Computed values

AlB2-type titanium diboride was studied in DFT (r2SCAN), where its mean atomic volume equals 8.5 Å³ per atom. In the lab, it shows a volume of 8.59 Å³/atom (diffraction). SnWS$_4$ in P-6m2, no. 187 was studied in LAK (remark: doubtful: the gap is so narrow that the bands may be inverted), where its effective mass of electrons equals 0.61 m_0. Within PBE0@PBE, a sheet of GaS (+4.5% biaxial strain in its plane) is found to have a conduction band minimum below the vacuum level of 4.01 eV. PdCoSi in Pm was studied in DFT (PBEsol), where its density equals 8.752 g/cm3, its average nearest-neighbor distance equals 2.315 Å, its unit-cell edge length a equals 5.673 Å, its cell parameter along the b axis equals 3.697 Å, its lattice parameter c equals 7.003 Å and its β angle of the conventional unit cell equals 91.61 deg.